1. CdZnS2 (space group R3m): DFT (PBEsol) volume 21.8 Å³/atom
2. CoZrH3 (space group Cmcm): rev-vdW-DF2 volume 7.8 Å³/atom
3. B2NP (space group #156), +1% uniaxial strain along [1-100]: GFN1-xTB (tight binding) volume 9.0 Å³/atom
4. hafnium titanate (space group #26), -1.5% biaxial strain in the (100) plane: DFT (r2SCAN) volume 17.9 Å³/atom
5. Cu2InAlO4 (copper indium aluminum oxide) (space group #164): PBE+D3 volume 12.0 Å³/atom
6. Sr2ZrNbO6 (strontium zirconium niobium oxide) (space group #123): PET-OMat-S (machine-learned potential) volume 14.1 Å³/atom
7. alpha-gallium(III) oxide (space group #167), -1% biaxial strain in the (0001) plane: DFT (PBE) volume 10.0 Å³/atom; vs measured: unstrained Ga2O3 (C2/m): volume 10.44 Å³/atom (273 K, diffraction)
8. MgHg3ZnTe5 (space group Imm2): DFT (PBEsol) volume 32.9 Å³/atom
9. BaSrZr2O6 (space group Pmm2): rigid-ion Morse (force field) (remark: doubtful) volume 14.6 Å³/atom
10. Cd6SeS2Te3 (space group #157): PET-OMat-S (machine-learned potential) volume 31.7 Å³/atom
11. tungsten trisulphide (space group #221): DFT (PBE) volume 25.7 Å³/atom
12. gadolinium cuprate (space group #139), -1.5% biaxial strain in the (001) plane: DFT (PBE) volume 12.8 Å³/atom; vs measured: unstrained Gd2CuO4 (I4/mmm): volume 12.85 Å³/atom (diffraction)
13. ZrNbCrN3 (space group Imm2), -1.5% biaxial strain in the (001) plane: PET-OMat-S (machine-learned potential) volume 10.6 Å³/atom
14. ZnCdSSe (space group #156): DFT (PBE) volume 24.8 Å³/atom
15. Ga2In5P4As3 (space group #160), +1% biaxial strain in the (11-20) plane: PET-OMat-S (machine-learned potential) volume 26.6 Å³/atom
16. Cd3PSb (space group #67): PET-OMAD-S (machine-learned potential) volume 25.7 Å³/atom